First-principles data

Compound  Symmetry  System  Functional  Remark  Result  lab value
Mg2YBiO6  R3, #146  W_Bi, 1/4 substitution  r2SCAN meta-GGA  -  lattice parameter a 5.399 Å; lattice constant c 14.37 Å; average distance from the impurity site to the 6 nearest atoms 1.943 Å; volume change per atom -0.834 %  -
Sr2CaCu2  P4/mbm, #127  neutral V_Cu, 30-atom supercell, referenced to the pure elements  HSE06 hybrid DFT  doubtful: it includes the strain energy of another functional's geometry  defect formation energy 0.3 eV  -
MgO  -  Sn_Mg, 1/16 substitution  B1WC  -  calculated widest DOS gap near the Fermi level EF 3.410 eV; calculated E_LUMO − E_HOMO 3.410 eV  undoped MgO (Fm-3m): band gap 7.6 eV
YCuSe2  P3m1, #156  -  HSE06 hybrid DFT  -  lattice parameter a 4.090 Å; lattice constant c 6.450 Å; crystal density 5.515 g cm⁻³; avg. NN distance rNN 2.540 Å; mean bond length at the Cu site for 4-fold coordination 2.475 Å  YCuSe2 (trigonal, P-3): density 5.57 g/cm³ (X-ray)
alpha-V2O5  -  Ge_O (1-fold site), 1/20 substitution  r2SCAN meta-GGA  -  net magnetic moment of the simulation cell (spin only) 4 Bohr magnetons; max. atomic spin moment ms 0.942 Bohr magnetons  -
AuCu5  -  film with its surfaces parallel to the (10-10) planes, ~12 Å thick ({11-20} of the parent hexagonal lattice)  SOGGA  -  N(E) within ~0.2 eV of EF 0.295 states/eV per atom  -
TiNbCAs  P-6m2  (11-20) surface, 4.9 Å film  r2SCAN meta-GGA  doubtful: it includes the strain energy of another functional's geometry  specific surface energy 2.2 J/m2  -
Cu4In3AlSe8  P1, #1  -  DFT (PBEsol)  -  calculated E_LUMO − E_HOMO 0.000 eV  -
ZnAl  P4/mmm, #123  Cu_Zn, 1/16 substitution  DFT (PBEsol)  doubtful  substitutional energy -0.3 eV  -
BaNb7O9  P4/mmm, #123  Cd_Nb (site 3 of 3), 14.3% Cd substitution  DFT (PBEsol)  -  N(E) within ~0.4 eV of EF 0.336 states/eV per atom  -
GaVO4  Pnc2, #30  Si_Ga, 25% Si substitution  r2SCAN meta-GGA  -  lattice parameter a 4.716 Å; lattice parameter b 4.389 Å; lattice constant c 5.475 Å; average distance from the impurity site to the 6 nearest atoms 1.812 Å; volume change per atom -3.213 %  -
In6AsSb5  C2, #5  neutral V_Sb (site 5 of 5), supercell of 36 atoms  HSE06 hybrid DFT  -  calculated E_LUMO − E_HOMO 0.000 eV  -
Sr2MnZnO2S2  Cm, #8  -  r2SCAN meta-GGA  -  lattice parameter a 6.815 Å; lattice parameter b 3.940 Å; lattice constant c 11.61 Å  -
Ta5W3  P4/mmm, #123  (110) facet, d_slab = 9.1 Å  r²SCAN+SOC  -  work function φ 4.9 eV  -
AgAlTe2  I-42d, #122  Bi_Ag, 1/8 substitution  DFT (PBEsol)  -  calculated widest DOS gap near the Fermi level EF 0.450 eV; calculated E_LUMO − E_HOMO 0.450 eV  undoped AgAlTe2 (I-42d): band gap 2.27 eV (300 K, room-temperature measurement quoted from Tell et al.)
Hf2TaS4Te2  P3m1  -  DFT (PBEsol)  -  N(E) within ~0.4 eV of EF 0.378 states/eV per atom  -